Calculated properties

| compound | space group | case | theory | remark | result | measured |
|---|---|---|---|---|---|---|
| ZnCN2 | R-3m | -2% uniaxial strain along [1-100] | vdW-DF2 | - | volume 11.6 Å³ per atom | unstrained ZnCN2 (I-42d): volume 13.16 Å³/atom (293 K, diffraction) |
| Fe7InCN | F-43m | - | PBEsol | - | volume 10.5 Å³ per atom | - |
| BaAuP | I-4m2 | - | AM05+U+SOC | - | density of states within about 0.2 eV of the Fermi level 0.157 states/eV per atom | - |
| yttrium platinum germanide (YPt2Ge2) | P4/nmm, no. 129 | at a pressure of 12 GPa | PBEsol | - | calculated band gap 0.00 eV | - |
| ZrMo2O8 | C2/m | - | HSEsol | - | calculated smallest direct gap 4.392 eV | - |
| sodium scandium silver chloride (NaScAg2Cl6) | R3, no. 146 | at a pressure of 6 GPa | HSE06 | - | change in volume -13.51 % | - |
| C13H10N4Te5 | C2, no. 5 | - | LDA | - | calculated band gap 1.17 eV | - |
| cesium sodium zinc fluoride (Cs2NaZnF6) | Fm-3m, no. 225 | under biaxial strain of -0.5% in the (111) plane | PET-OMAD-S (machine-learned potential) | - | volume 16.1 Å³ per atom | - |
| Al2Ga2NP3 | Cm, no. 8 | under biaxial strain of -1% in the (100) plane | DD-RSH-CAM | - | calculated band gap 1.07 eV | - |
| lanthanum zirconium niobium oxide (LaZrNbO6) | P-31c, no. 163 | at the lattice parameters of LaTiNbO6 | PBEsol | - | hole mass (harmonic mean over directions) 0.950 m_e; shear modulus (Hill average) 51.06 GPa; Young's modulus (Hill average) 140.0 GPa; elastic constant C11 311.3 GPa; elastic constant C12 199.3 GPa | - |
| Al4In2N3P3 | Cm, no. 8 | - | r²SCAN | - | mean distance from the P site to its 4 nearest neighbours 2.381 Å | - |
| SeO2 | Pmc2_1, no. 26 | under biaxial strain of +2% in the (010) plane | rev-vdW-DF2 | doubtful: it relaxed to a cell whose proportions differ from the given one's by over 8% | mean electron effective mass 0.94 electron masses | - |
| intermetallic Ru3PtNiAl5 | P4mm, no. 99 | [001], [100] shear strain component = +3% | WC | - | density of states within about 0.2 eV of the Fermi level 0.431 states/eV per atom | - |
| CsFeSb | P4/nmm | at 8 GPa | OFR2 | - | net magnetic moment 0.00 μB per atom | - |
| intermetallic Ta2Co | I4/mcm, no. 140 | -0.8% uniaxial strain parallel to [001] | PBEsol+DMFT | - | largest lasting moment of a d shell in the paramagnet 0.089 μB; largest instantaneous moment of a d shell 1.435 μB; mass enhancement of the quasiparticles 1.076 | - |
| Pb3Sb2O8 | C2/m, no. 12 | - | r2SCAN+rVV10 | - | density 7.944 g/cm³; mean distance to the nearest neighbour 2.028 Å; lattice constant a 10.99 Å; lattice constant b 6.461 Å; lattice constant c 7.977 Å; β of the conventional cell 132.9 ° | Pb3Sb2O8 (phase not stated): density 6.58 g/cm³ (293 K) |
| URuGa | P-62m | - | PBEsol+SOC | - | net magnetic moment 0.37 μB per atom | - |
| ordered Ga0.25In0.75P0.5Sb0.5 | Pm, no. 6 | - | r2SCAN+rVV10 | - | density 5.293 g/cm³; mean distance to the nearest neighbour 2.553 Å; lattice constant a 7.024 Å; lattice constant b 4.271 Å; lattice constant c 7.527 Å; β of the conventional cell 90.33 ° | - |
| CdHg2ZnS4 | Fmm2 | - | SevenNet-0 (machine-learned potential) | - | volume 25.1 Å³ per atom | - |
| intermetallic TiTa4Co5 | P4/mmm, no. 123 | - | optB88-vdW | - | density of states within about 0.2 eV of the Fermi level 0.982 states/eV per atom | - |
| intermetallic MnCo3 | R-3m, no. 166 | - | MACE-MPA-0 (machine-learned potential) | - | bulk modulus 124 GPa | - |
| ordered Cd0.2Zn0.8O | Immm, no. 71 | - | MACE-MPA-0 (machine-learned potential) | - | formation energy -1.34 eV per atom | - |
| intermetallic ScAgGa | P-6m2, no. 187 | - | PBEsol | without LO-TO splitting | highest zone-center phonon frequency 214 cm⁻¹ | - |
| ScSb3Se4Te2 | Cm, no. 8 | -1% uniaxial strain parallel to [010] | GW (G₀W₀@r2SCAN) | - | calculated smallest direct gap 1.226 eV | - |